Simulation summary

Within WC, L12 Ni3Mn in Pm-3m is found to have a DOS within ~0.2 eV of EF of 1.084 states/eV per atom, a spin polarization ratio near the Fermi energy of 7.04 % and a max. atomic spin moment ms of 3.136 Bohr magnetons. Measurements on Ni3Mn (Pm-3m) find an ordered moment of 3.15 μB (for Mn, atomically ordered alloy, approximate value). Within optB86b-vdW, Mg3Cu2P2S in No. 123 is found to have a DOS within ~0.2 eV of EF of 0.429 states/eV per atom. Within rSCAN, PbBi in No. 123 is found to have a DOS within ~0.2 eV of EF of 0.494 states/eV per atom and a mean Fermi velocity ⟨vF⟩ of 11.67 10⁵ m/s. Mn2CuCoGe2 in No. 187 (under uniaxial strain of -0.8% in the [1-100] direction) was studied in DFT (PBE), where its DOS within ~0.2 eV of EF equals 0.719 states/eV per atom, its spin polarization ratio near the Fermi energy equals -16.14 %, its max. atomic spin moment ms equals 2.868 Bohr magnetons, its total energy per atom referenced to zero strain equals 0.510 meV atom⁻¹ and its uniaxial stress (tension positive) equals -1.359 GPa. Within DFT (PBEsol), Co5Pt2Cu in No. 156 (ε_biax = +0.5% in the (0001) plane) is found to have a DOS within ~0.2 eV of EF of 0.895 states/eV per atom, a spin polarization ratio near the Fermi energy of -61.58 %, a max. atomic spin moment ms of 1.856 Bohr magnetons and a mean in-plane stress σ∥ (positive = tensile) of 2.367 GPa. NaMoO2 in No. 166 (ε_biax = -1.2% in the (0001) plane) was studied in DFT (PBEsol), where its DOS within ~0.2 eV of EF equals 0.246 states/eV per atom, its mean Fermi velocity ⟨vF⟩ equals 6.496 10⁵ m/s, its total energy per atom referenced to zero strain equals 3.925 meV atom⁻¹ and its mean in-plane stress σ∥ (positive = tensile) equals -4.949 GPa. Within DFT (PBEsol), tetragonal Mn3Ga is found to have a DOS within ~0.2 eV of EF of 0.868 states/eV per atom, a mean Fermi velocity ⟨vF⟩ of 2.785 10⁵ m/s, a spin polarization ratio near the Fermi energy of -49.34 % and a max. atomic spin moment ms of 2.496 Bohr magnetons. Measurements on it find an ordered moment of 3 μB (powder, for Mn, neutron diffraction). TaAg3 in No. 221 (+3% uniaxial deformation along [111], cell otherwise fixed) was studied in AM05, where its DOS within ~0.2 eV of EF equals 1.835 states/eV per atom and its uniaxial stress (tension positive) equals 6.106 GPa. Within r²SCAN+rVV10, 3R-TaS2 in No. 160 is found to have a DOS within ~0.2 eV of EF of 0.716 states/eV per atom and a mean Fermi velocity ⟨vF⟩ of 2.789 10⁵ m/s. Hf3Zr in Pmm2 (-2.4% biaxial strain in the (010) plane) was studied in WC, where its DOS within ~0.2 eV of EF equals 0.870 states/eV per atom and its mean Fermi velocity ⟨vF⟩ equals 3.007 10⁵ m/s. LiZn in No. 221 was studied in PBE+D3(BJ), where its DOS within ~0.2 eV of EF equals 0.302 states/eV per atom and its mean Fermi velocity ⟨vF⟩ equals 10.80 10⁵ m/s. Hf2Zr3C5 in No. 166 (ε_biax = +1% in the (10-10) plane, all other strains zero) was studied in DFT (PBE), where its DOS within ~0.2 eV of EF equals 0.151 states/eV per atom, its total energy per atom referenced to zero strain equals 4.372 meV atom⁻¹ and its mean in-plane stress σ∥ (positive = tensile) equals 5.455 GPa. Si4GeC3 in No. 215 (under uniaxial strain of -1% in the [111] direction) was studied in r2SCAN meta-GGA (remark: doubtful), where its DOS within ~0.2 eV of EF equals 0.086 states/eV per atom. Fe6ZnSn in No. 10 was studied in DFT (PBE), where its DOS within ~0.2 eV of EF equals 0.701 states/eV per atom, its spin polarization ratio near the Fermi energy equals -36.07 % and its max. atomic spin moment ms equals 2.618 Bohr magnetons. SrMnO3 in No. 221 (4.5 GPa) was studied in DFT-LDA, where its DOS within ~0.2 eV of EF equals 0.494 states/eV per atom, its spin polarization ratio near the Fermi energy equals 80.41 % and its max. atomic spin moment ms equals 2.394 Bohr magnetons. Measurements on SrMnO3 (Pm-3m) at ambient pressure find an ordered moment of 2.6 μB (for Mn, 77 K, neutron diffraction). InScAsI in No. 187 (2 GPa) was studied in vdW-DF-C09, where its DOS within ~0.2 eV of EF equals 0.510 states/eV per atom.